First-principles data

Zr2Co3Ni (No. 166), +1.5% biaxial strain in the (10-10) plane
functional: r²SCAN
lattice constant c: 11.98 Å
density: 8.460 g/cm³
mean distance to the nearest neighbour: 2.553 Å
shortest distance from Zr to its first shell of neighbours: 2.813 Å
longest distance from Zr to its first shell of neighbours: 3.003 Å
strain normal to the (10-10) plane: -1.187 %

GaAl4N2P3 (No. 160), -0.8% biaxial strain in the (10-10) plane
functional: r²SCAN
lattice constant c: 43.82 Å
density: 3.070 g/cm³
mean distance to the nearest neighbour: 2.093 Å
shortest distance from N to its first shell of neighbours: 1.859 Å
longest distance from N to its first shell of neighbours: 2.154 Å
strain normal to the (10-10) plane: 0.625 %

tetragonal InTe (I4/mcm), -1.6% biaxial strain in the (100) plane
functional: r²SCAN
lattice constant c: 7.093 Å
density: 6.157 g/cm³
mean distance to the nearest neighbour: 3.004 Å
shortest distance from Te to its first shell of neighbours: 2.823 Å
longest distance from Te to its first shell of neighbours: 2.823 Å
strain normal to the (100) plane: 1.336 %
observed: unstrained InTe (I4/mcm): density = 6.29 g/cm³ (298 K); unstrained InTe (TlSe type (B37), I4/mcm): a = 8.42, c = 7.12 Å

PrAgAl3 (No. 107), +0.75% biaxial strain in the (100) plane
functional: PBEsol
lattice constant c: 11.14 Å
density: 5.420 g/cm³
mean distance to the nearest neighbour: 2.663 Å
shortest distance from Pr to its first shell of neighbours: 3.174 Å
longest distance from Pr to its first shell of neighbours: 3.648 Å
strain normal to the (100) plane: -0.638 %

Ba2Cu4Sn3Bi (No. 115), +1% biaxial strain in the (100) plane
functional: r²SCAN
lattice constant c: 10.99 Å
density: 7.457 g/cm³
mean distance to the nearest neighbour: 2.864 Å
shortest distance from Ba to its first shell of neighbours: 3.498 Å
longest distance from Ba to its first shell of neighbours: 3.908 Å
strain normal to the (100) plane: -0.857 %

Sr2Sc2O5 (P4/mmm), -0.75% biaxial strain in the (100) plane
functional: HSE06
lattice constant c: 7.793 Å
density: 4.449 g/cm³
mean distance to the nearest neighbour: 2.171 Å
shortest distance from Sc to its first shell of neighbours: 1.945 Å
longest distance from Sc to its first shell of neighbours: 2.070 Å
strain normal to the (100) plane: 0.927 %

In6GaN7 (R3), -1.2% uniaxial strain along [1-100]
functional: r²SCAN
lattice constant c: 8.561 Å
density: 6.818 g/cm³
mean distance to the nearest neighbour: 2.085 Å
shortest distance from Ga to its first shell of neighbours: 1.968 Å
longest distance from Ga to its first shell of neighbours: 1.974 Å
mean transverse strain: 0.368 %

Ru2Al3 (No. 139), +0.75% uniaxial strain along [100]
functional: r²SCAN
lattice constant c: 14.23 Å
density: 6.934 g/cm³
mean distance to the nearest neighbour: 2.544 Å
shortest distance from Ru to its first shell of neighbours: 2.517 Å
longest distance from Ru to its first shell of neighbours: 3.101 Å
mean transverse strain: -0.199 %

GeI3 (R-3), +3% biaxial strain in the (10-10) plane
functional: HSE06+D3
lattice constant c: 24.16 Å
density: 3.843 g/cm³
mean distance to the nearest neighbour: 2.503 Å
shortest distance from I to its first shell of neighbours: 2.512 Å
longest distance from I to its first shell of neighbours: 2.516 Å
strain normal to the (10-10) plane: -1.046 %

Ti3Pd5 (No. 123), -2.4% uniaxial strain along [100]
functional: r²SCAN
lattice constant c: 11.47 Å
density: 9.158 g/cm³
mean distance to the nearest neighbour: 2.658 Å
shortest distance from Pd to its first shell of neighbours: 2.607 Å
longest distance from Pd to its first shell of neighbours: 3.342 Å
mean transverse strain: 1.104 %
observed: unstrained Ti3Pd5 (tetragonal tP8, P4/mmm): a = 3.263, c = 11.436 Å

C5H12Te4 (No. 82)
functional: r2SCAN+rVV10
remark: doubtful
lattice constant c: 8.140 Å

Co3Pt5 (No. 123)
functional: PBEsol
remark: doubtful
lattice constant c: 14.89 Å

NpNi2Si2 (No. 139)
functional: PBEsol
remark: doubtful
lattice constant c: 9.618 Å
observed: a = 3.935, c = 9.466 Å (ThCr2Si2 type)

LaIrAs (No. 109), -4.5% uniaxial strain along [100]
functional: r²SCAN
lattice constant c: 15.24 Å
density: 10.28 g/cm³
mean distance to the nearest neighbour: 2.697 Å
shortest distance from La to its first shell of neighbours: 3.181 Å
longest distance from La to its first shell of neighbours: 3.388 Å
mean transverse strain: 1.607 %

GaSnBi (No. 107), -0.5% biaxial strain in the (100) plane
functional: r²SCAN
lattice constant c: 12.13 Å
density: 8.575 g/cm³
mean distance to the nearest neighbour: 3.057 Å
shortest distance from Bi to its first shell of neighbours: 3.144 Å
longest distance from Bi to its first shell of neighbours: 3.581 Å
strain normal to the (100) plane: 0.504 %

Bi2O2Se (No. 139), -2.4% uniaxial strain along [100]
functional: HSE06
lattice constant c: 12.31 Å
density: 9.640 g/cm³
mean distance to the nearest neighbour: 2.485 Å
shortest distance from Se to its first shell of neighbours: 3.268 Å
longest distance from Se to its first shell of neighbours: 3.914 Å
mean transverse strain: 0.742 %
observed: unstrained Bi2O2Se (I4/mmm): a = 3.891, c = 12.21 Å (quoted from Boller 1973)

Ag2FeCuP2O8 (No. 81)
functional: PBEsol
remark: doubtful
lattice constant c: 6.083 Å

Pd4Ag (No. 166), +1% uniaxial strain along [11-20]
functional: r²SCAN
lattice constant c: 34.35 Å
density: 11.49 g/cm³
mean distance to the nearest neighbour: 2.772 Å
shortest distance from Pd to its first shell of neighbours: 2.769 Å
longest distance from Pd to its first shell of neighbours: 2.840 Å
mean transverse strain: -0.366 %

CoIn6 (No. 123), +1% uniaxial strain along [100]
functional: r²SCAN
lattice constant c: 8.085 Å
density: 7.649 g/cm³
mean distance to the nearest neighbour: 2.826 Å
shortest distance from In to its first shell of neighbours: 2.681 Å
longest distance from In to its first shell of neighbours: 3.409 Å
mean transverse strain: -0.311 %

Ti2TaVN2 (No. 99), -0.5% biaxial strain in the (100) plane
functional: r²SCAN
lattice constant c: 7.436 Å
density: 8.290 g/cm³
mean distance to the nearest neighbour: 2.006 Å
shortest distance from Ta to its first shell of neighbours: 2.085 Å
longest distance from Ta to its first shell of neighbours: 2.085 Å
strain normal to the (100) plane: 0.462 %

Ge5SnS5Se (No. 156), -1.5% biaxial strain in the (10-10) plane
functional: PBEsol
lattice constant c: 19.04 Å

CdSn3Zn2O6 (No. 35)
functional: r2SCAN+rVV10
remark: doubtful: two programs disagree under rev-vdW-DF2
lattice constant c: 4.493 Å

wurtzite CdS, +2% biaxial strain in the (10-10) plane
functional: PBEsol
lattice constant c: 6.855 Å
density: 4.753 g/cm³
mean distance to the nearest neighbour: 2.533 Å
shortest distance from Cd to its first shell of neighbours: 2.533 Å
longest distance from Cd to its first shell of neighbours: 2.550 Å
strain normal to the (10-10) plane: -2.247 %
observed: unstrained CdS (P63mc): a = 4.136, c = 6.714 Å; unstrained CdS (greenockite, hexagonal, P63mc): density = 4.82 g/cm³

Al3VC2P2 (No. 164)
functional: r²SCAN
remark: doubtful
lattice constant c: 22.75 Å